Q: What does evGW@r²SCAN give for substitutional Pt on the Al site (site 1 of 3) in Al4CO4 (Cmc2_1) (on 1 of 24 sublattice sites) (remark: doubtful)?
A: The calculated widest band gap in the vicinity of the Fermi level is 3.131 eV.

Q: What does DD-RSH-CAM give for substitutional Sc on the Cu site in CuSiO3 (Pmma) (dopant: Sc, 8.33%) (remark: not the ground state)?
A: The calculated widest band gap in the vicinity of the Fermi level is 5.574 eV, the calculated energy gap between occupied and unoccupied states is 0.795 eV, the net spin magnetization integrated over the cell is 10 μ_B and the maximum atom-resolved spin moment is 0.887 μ_B.
Measurements on undoped CuSiO3 (dehydrated dioptase, R-3) find a band gap of 3.52 eV (powder, 300 K, UV-VIS reflectance).